Computed values

AlN, Sn substitutional on Al (SnAl), substituted fraction x = 1/18; DFT (PBEsol); cell length a: 3.137 angstrom; unit-cell edge length c: 5.061 angstrom; avg. dopant–NN distance (4 neighbors): 2.153 angstrom; relative change in volume per atom: 3.091 %
ISSb [Pnma, no. 62]; PBE+D3(BJ); cell length a: 8.433 angstrom; b lattice parameter: 4.056 angstrom; unit-cell edge length c: 10.11 angstrom [experiment: a = 8.52, b = 4.1, c = 10.13 Å (diffraction, on the paper's own axes)]
Hg2SSe [P-4m2, no. 115]; DFT-LDA; cell length a: 4.213 angstrom; unit-cell edge length c: 5.964 angstrom
Mo2S2SeTe [P3m1, no. 156], P substitutional on Se (PSe), substituted fraction x = 1/4; PBE+D3(BJ); cell length a: 3.266 angstrom; unit-cell edge length c: 12.33 angstrom; avg. dopant–NN distance (3 neighbors): 2.432 angstrom; relative change in volume per atom: -1.507 %
HfO4Ti [P-421m, no. 113]; DFT (PBE); cell length a: 4.763 angstrom; unit-cell edge length c: 6.214 angstrom
C3Hf2Ti [P-3m1, no. 164], B substitutional on C (BC) (next to 3 Hf and 3 Ti), substituted fraction x = 1/12; DFT (PBE); cell length a: 3.237 angstrom; unit-cell edge length c: 7.873 angstrom; avg. dopant–NN distance (6 neighbors): 2.309 angstrom; relative change in volume per atom: 0.851 %
BP, two-dimensional structure; DFT (PBEsol); cell length a: 3.203 angstrom; avg. NN distance r_NN: 1.849 angstrom; geometric thickness (center to center of the outermost atoms): 0.000 angstrom; mean separation ⟨d⟩ between boron and its 3 closest neighbors: 1.849 angstrom
AlInO3 [R3m, no. 160]; DFT (PBE); cell length a: 3.276 angstrom; unit-cell edge length c: 18.14 angstrom; crystallographic density D_x: 5.609 g/cm^3; avg. NN distance r_NN: 1.957 angstrom; mean separation ⟨d⟩ between aluminum and its 5 closest neighbors: 1.898 angstrom
Co3Ni2Si10 [C2/m, no. 12]; DFT-LDA; cell length a: 12.43 angstrom; b lattice parameter: 3.748 angstrom; unit-cell edge length c: 9.194 angstrom; crystallographic density D_x: 5.126 g/cm^3; avg. NN distance r_NN: 2.277 angstrom; lattice angle β of the conventional cell: 119.5 °
GeSiSn2 [P3m1, no. 156], As substitutional on Si (AsSi) (next to 4 Sn), substituted fraction x = 1/8; r2SCAN meta-GGA; cell length a: 4.293 angstrom; unit-cell edge length c: 14.16 angstrom; avg. dopant–NN distance (4 neighbors): 2.708 angstrom; relative change in volume per atom: 0.913 %
chalcopyrite CuGaSe2; DFT (PBEsol); cell length a: 5.591 angstrom; unit-cell edge length c: 11.11 angstrom [experiment: a = 5.618, c = 11.01 Å (chalcopyrite, 298 K)]
Ba2LaNbO6 [C2/m]; DFT (PBE); cell length a: 10.61 angstrom; b lattice parameter: 6.137 angstrom; unit-cell edge length c: 6.205 angstrom
HfZrO4 [P-4m2], under -1% of biaxial strain in the (001) plane; DFT (PBEsol); cell length a: 3.533 angstrom; unit-cell edge length c: 5.177 angstrom
WCrO6 [P4/mmm]; DFT (PBE) (remark: doubtful); cell length a: 5.266 angstrom; unit-cell edge length c: 3.761 angstrom; crystallographic density D_x: 5.285 g/cm^3; avg. NN distance r_NN: 1.838 angstrom; mean separation ⟨d⟩ between chromium and its 6 closest neighbors: 1.835 angstrom
GaSb; r2SCAN meta-GGA; cell length a: 6.133 angstrom [experiment: a = 6.096 Å (zincblende, 298 K)]
cubic BaO3Sn [Pm-3m, no. 221], Sr substitutional on Ba (SrBa), substituted fraction x = 1/8; DFT (PBE); cell length a: 4.173 angstrom; avg. dopant–NN distance (12 neighbors): 2.916 angstrom; relative change in volume per atom: -0.646 %
Br6Cs2GeSn [P4/mmm, no. 123]; DFT (PBEsol); cell length a: 5.619 angstrom; unit-cell edge length c: 11.27 angstrom; crystallographic density D_x: 4.372 g/cm^3; avg. NN distance r_NN: 3.003 angstrom; mean separation ⟨d⟩ between bromine and its 2 closest neighbors: 2.812 angstrom
Ag2BaS4Sn [I222, no. 23]; r2SCAN meta-GGA; cell length a: 6.848 angstrom; b lattice parameter: 7.238 angstrom; unit-cell edge length c: 8.192 angstrom; crystallographic density D_x: 4.908 g/cm^3; avg. NN distance r_NN: 2.534 angstrom; shortest interatomic distance: 2.406 angstrom [experiment: a = 6.854, b = 7.127, c = 8.117 Å (diffraction, on the paper's own axes), density 5.003 g/cm³ (orthorhombic, single crystal, X-ray density)]
LiCl [P63mc]; DFT (PBE); cell length a: 3.933 angstrom; unit-cell edge length c: 6.285 angstrom [experiment: LiCl (P63mc): a = 3.852, c = 6.118 Å (film, 223 K, powder X-ray diffraction)]
Cd3Mg2O5 [C2/m, no. 12]; DFT (PBE); cell length a: 10.73 angstrom; b lattice parameter: 3.231 angstrom; unit-cell edge length c: 8.044 angstrom
Pt2Pd4GeSi2 [Amm2], Ni substituting for Pt (4-fold site), 1 in 8; DFT (PBE); cell length a: 3.584 angstrom; b lattice parameter: 11.20 angstrom; unit-cell edge length c: 6.641 angstrom; avg. dopant–NN distance (4 neighbors): 2.405 angstrom; relative change in volume per atom: -1.429 %
CGe3Si6 [Cm, no. 8]; DFT (PBEsol); cell length a: 12.47 angstrom; b lattice parameter: 3.752 angstrom; unit-cell edge length c: 9.226 angstrom
IrO4Rh [Pmn21, no. 31], N substitutional on O (NO) (next to 3 Rh), dopant: N, 12.5%; DFT (PBEsol); cell length a: 3.113 angstrom; b lattice parameter: 8.981 angstrom; unit-cell edge length c: 4.492 angstrom; avg. dopant–NN distance (3 neighbors): 1.904 angstrom; relative change in volume per atom: 0.309 %
Hf3Se8Ti [P2/m, no. 10]; PBE+D3(BJ); cell length a: 6.336 angstrom; b lattice parameter: 3.669 angstrom; unit-cell edge length c: 12.03 angstrom